In2GaYN4 (space group Pm), +2% uniaxial strain parallel to [001]; GW (G0W0 from PBE); computed band gap 1.12 eV
ordered Ga0.25Al0.75N (space group P-43m); LDA; volume 10.4 Å³ per atom
LaTe (space group Fm-3m), on the lattice of LaSe; PET-OMAD-S (machine-learned potential); elastic constant C11 342.1 GPa; elastic constant C12 43.14 GPa; elastic constant C44 -2.81 GPa
TiO2 (space group P42nm); PBEsol+U (remark: doubtful); mean electron effective mass 0.95 electron masses [measured: TiO2 (anatase, I41/amd): electron mass 1 m_e (single crystal)]
LuNbO4 (space group Cmmm), at p = 1.5 GPa; PBEsol; mean electron effective mass 0.85 electron masses
Ta6WSi7 (space group C2/m); r2SCAN; volume 15.9 Å³ per atom
ordered In0.5Al0.5As0.5Sb0.5 (space group Pmm2); PET-MAD-S 1.6 (machine-learned potential); volume 28.7 Å³ per atom
Au5In (space group Pmm2); LDA; formation energy -0.04 eV per atom
ordered Sn0.5Si0.5O2 (space group Cmmm), (001) biaxial strain, ε∥ = +2.4%, ε⊥ = 0; r²SCAN+D3(BJ); computed band gap 2.49 eV
ordered CrSe0.5Te0.5 (space group P4mm); LDA (VWN); density of states within about 0.2 eV of the Fermi level 1.006 states/eV per atom; mean Fermi velocity 1.992 10⁵ m/s; spin polarisation near the Fermi level 28.35 %; largest spin moment on one atom 0.210 μB
YScGaN3 (space group Cm), +3% equibiaxial strain in (001); PBEsol; energy relative to the unstrained cell 21.30 meV/atom; mean in-plane stress, positive in tension 8.879 GPa
InNbO4 (space group Cmmm), +1% equibiaxial strain in (001); CHGNet 0.3.0 (machine-learned potential); volume 13.0 Å³ per atom [measured: unstrained InNbO4 (P2/c): volume 11.96 Å³/atom (diffraction)]